DFT results

AsSSe in P21/c, no. 14 / r2SCAN+D4 / energy of formation -0.10 eV/atom
β-zirconium monosilicide / r2SCAN meta-GGA / bulk modulus 150 GPa
Ba3O7Sr4 in Immm, no. 71 / r2SCAN meta-GGA / shear modulus 46 GPa / Young's modulus 116 GPa
LuAM (LuAM), gap: HSE06, wavelength: 589, thickness: 500 / r2SCAN with independent particles and HSE06's gap, at 589 nm / refractive index at 589 nm, if that lies below the direct gap 1.86 / birefringence at 589 nm, if that lies below the direct gap 0.022
Ag2PrSn2 in I4/mmm, no. 139 / r2SCAN+rVV10 / volume 23.8 Å³/atom
FeS6Ti3 in P-31c, no. 163 / r2SCAN meta-GGA / energy of formation -1.34 eV/atom
AsS2Sc3 in P-3m1, no. 164, spin-orbit: if heavy / r2SCAN with the coupling to phonons / Sommerfeld coefficient γ in r2SCAN, with any correction for spin-orbit coupling 9.71 mJ/(mol K²)
CsPbTl in Imma, no. 74 / r2SCAN meta-GGA / density 7.93 g/cm³ / energy above competing phases 114 meV/atom / cohesive energy 2.02 eV/atom / states at Fermi level 0.55 per eV per atom
K2O6PSb in Pnma, no. 62 / r2SCAN meta-GGA / volume 15.3 Å³/atom; vs experiment: volume = 15.32 Å³/atom (diffraction)
Ba4O9Ta2 in P63/m, no. 176 / HSE06 hybrid DFT / net moment 0.00 μB/atom
BeO2Zn in I-42d, no. 122, temperature: 300, mass of: Be, mass: 65.4 / Boltzmann equation in r2SCAN, with Be's mass set to 65.4 / share of the lattice thermal conductivity that is tunnelling between modes at 300 K by the Boltzmann equation in r2SCAN, with one element's mass changed 1.36 % / share of the heat-carrying phonons' scattering that is by four-phonon collisions at 300 K by the Boltzmann equation in r2SCAN, with one element's mass changed 4.4 % / free path beyond which half of the heat is carried at 300 K by the Boltzmann equation in r2SCAN, with one element's mass changed 139.3 nm / lattice thermal conductivity along a at 300 K by the Boltzmann equation in r2SCAN, with one element's mass changed 31.70 W/(m K) / lattice thermal conductivity along b at 300 K by the Boltzmann equation in r2SCAN, with one element's mass changed 31.70 W/(m K) / lattice thermal conductivity along c at 300 K by the Boltzmann equation in r2SCAN, with one element's mass changed 25.98 W/(m K)
BaGa2GeS6 in P1 / HSE06 hybrid DFT / energy of formation -1.06 eV/atom